First-principles data

AuLi₂NaO (P4/mmm) / GGA-PBEsol (remark: doubtful) / εs: 17.0
bismuth selenide chloride (BiSeCl) (Pmmn) / DFT-LDA / formation energy per atom: -0.68 eV per atom
GePdTi (P6̄2m) / HSEsol / mean density of states in a window of roughly ±0.4 eV centred on EF: 0.343 states/eV per atom
LiMgRbSe₂ (I4̄m2) / HSE / theoretical Eg: 3.47 eV
Ga4As3Sb (P3m1) / PET-OMat-S (machine-learned potential) / lowest zone-centre optic mode frequency (negative when imaginary): 35.67 cm-1 / κl,avg (300 K): 14.88 W/mK / lattice thermal conductivity κ⊥ (normal to c) at 300 K: 16.60 W/mK / lattice contribution to the c-axis thermal conductivity at 300 K: 11.43 W/mK / average κL at 300 K (isotopically pure): 15.11 W/mK
In₄O₈Si (C2/m) / HSE / conduction-band effective mass: 0.27 m₀
Cd3Hg2Se5 (R3m) / optB88-vdW / formation energy per atom: -0.42 eV per atom
BaS3 (Aea2) / r²SCAN / V/N: 28.6 Å³ per atom [experiment: BaS3 (P21212): volume = 24.16 Å³/atom (diffraction)]
MgCdHg2Te4 (Cm) / GGA-PBEsol / lowest zone-centre optic mode frequency (negative when imaginary): 21.98 cm-1
Au₄CdSc (F4̄3m) / GGA-PBEsol / lowest zone-centre optic mode frequency (negative when imaginary): -42.77 cm-1
Al₃As₅Ga₂ (Cm) / HSE / theoretical lowest direct band-gap energy E_dir: 2.174 eV
cubic Hf3N4 (I-43d), -3% uniaxial strain along [110] / PET-MAD-S 1.6 (machine-learned potential) / V/N: 10.7 Å³ per atom [experiment: unstrained Hf3N4 (I-43d): volume = 10.75 Å³/atom (diffraction)]